[LAK] L21 TaFe2Al: volume = 13 Å³/atom
[MACE-MPA-0+D3(BJ) (machine-learned potential)] rhombohedral CdSnO3 (cadmium metastannate) in R32: energy of formation = -1.6 eV/atom
[PBEsol] monoclinic CoNi3Ge2Si2 in Pm, uniaxially strained by +1.5% along [001], zero transverse strain: calculated band gap = 0.0 eV
[MACE-MPA-0 (machine-learned potential)] orthorhombic CaSrHf2O6 in Pmm2: bulk modulus = 138 GPa
[PBEsol] YBiAlN3 in Imm2, at 4 GPa: hole mass (harmonic mean over directions) = 0.361 m_e
[revPBE] Li2PbTiSe4 in Pmm2: density of states within about 0.2 eV of the Fermi level = 0.218 states/eV per atom
[PBE+D3(BJ)] tetragonal lead(II) oxide, -1.5% equibiaxial strain in (001) (remark: without LO-TO splitting): top optical phonon = 418 cm-1
[PBEsol] hexagonal Ti2GaB in P6_3/mmc: energy of formation = -0.4 eV/atom
[MEAM (force field)] orthorhombic MnFe2Co in Pmmm (remark: without LO-TO splitting): top optical phonon = 257 cm-1
[PBE] cubic spinel zinc indate, (001) in-plane biaxial strain of +1%, no out-of-plane cell relaxation: calculated band gap = 1.1 eV
[PBEsol] Fe2TiO4 in Fd-3m: lattice constant a = 8.394 Å, density = 5.021 g/cm³, mean distance to the nearest neighbour = 1.909 Å; vs experimental value: a = 8.5 Å (spinel), density 4.91 g/cm³ (ulvospinel)
[rev-vdW-DF2] trigonal VSnPtSe6 in P3m1, uniaxially strained by +1.5% along [11-20], zero transverse strain: net moment = 0.1 μB/atom
[r2SCAN+rVV10] Pb2BiNbO6 in Pmm2: mean electron mass = 0.54 m_e
[PBE] hexagonal Zr3Al3C5 in P6_3/mmc, uniaxially strained by -1.5% along [1-100], zero transverse strain: density of states within about 0.4 eV of the Fermi level = 0.094 states/eV per atom, energy relative to the unstrained cell = 3.708 meV/atom, uniaxial stress, positive in tension = -6.379 GPa
[PBEsol] SnSiO4 in R-3m, at 8 GPa: volume = 21 Å³/atom
[PBEsol] tetragonal ordered In0.5Ga0.5N in P-4m2, +4.5% axial strain in the [001] direction (remark: doubtful: the gap is so narrow that the bands may be crossed or inverted): calculated smallest direct gap = 0.144 eV; vs experimental value: In0.5Ga0.5N (alloy, wurtzite, P63mc): band gap 1.75 eV (film, 295 K, optical absorption)
[PBE] trigonal CoRu2Si6 in P-3m1: density = 5.527 g/cm³, mean distance to the nearest neighbour = 2.365 Å, lattice constant a = 3.762 Å, lattice constant c = 10.53 Å, mean distance from the Ru site to its 8 nearest neighbours = 2.479 Å
[PBEsol] tetragonal ordered Nb0.4Ta0.6 in I4/mmm: energy of formation = 0.0 eV/atom
[PBEsol] hexagonal RbCdBr3 (rubidium cadmium bromide) in P6_3/mmc: mean electronic relative permittivity = 3.476, long-wavelength refractive index (mean over directions) = 1.865, birefringence (extraordinary less ordinary index) = 0.038
[PBEsol] ZrAs in Fm-3m: bulk modulus = 129 GPa
[vdW-DF-cx] Rb2Au2Zr2PN3 in Fmm2: energy of formation = -0.6 eV/atom
[PET-OMat-S (machine-learned potential)] CsCl-type LiAg in Pm-3m, +1% axial strain in the [110] direction: lowest optical phonon at the zone centre (negative if imaginary) = 303.1 cm⁻¹
[SevenNet-l3i5+D3(BJ) (machine-learned potential)] hexagonal ordered Hg0.5Mg0.5Se in P6_3mc: volume = 28 Å³/atom
[MACE-MPA-0 (machine-learned potential)] monoclinic Sn2Cd4Se3Te3 in Cm (remark: without LO-TO splitting): top optical phonon = 141 cm-1